Computed values

RbAuF4 (space group I4/mcm) | r²SCAN | heat of formation -1.96 eV atom⁻¹
Tl2BeGeTe4 (space group I-42m) | r2SCAN+rVV10 | average volume per atom 29.5 Å³/atom
K2CoI4 (space group P2_1) | r2SCAN+U | average volume per atom 42.0 Å³/atom
Mn3Se2S (space group Cmcm) | r²SCAN | heat of formation -0.97 eV atom⁻¹
Ra3BiMnF5 (space group P4/nmm) | r2SCAN+U | calculated electronic band gap 1.34 eV
GdC4 (space group P21/c) | r²SCAN | E(lowest non-FM order) − E(FM) -23 meV per magnetic atom
BaMn2Si2 (space group I4/mmm) | r2SCAN+rVV10 | heat of formation -0.41 eV atom⁻¹
Li2Pd3O7 (space group P3) | an optimally tuned hybrid (PBE-based) | SR exact-exchange weight from optimal tuning 18.4 % | spread Ω of the Wannier function used in the optimal tuning 0.83 Å²
Na3Mo2Br9 (space group Cm) | r2SCAN+rVV10 | average volume per atom 29.0 Å³/atom
stannite-type Cu2ZnGeSe4 | HSE06 | average volume per atom 22.1 Å³/atom; vs expt.: volume = 21.73 Å³/atom (diffraction)
BaCN2 (space group R-3m) | PBE | heat of formation -0.80 eV atom⁻¹; vs expt.: BaCN2 (phase not stated): formation enthalpy = -63.8 kcal/mol (298 K)
UPS (space group I4mm) | r²SCAN | heat of formation -1.50 eV atom⁻¹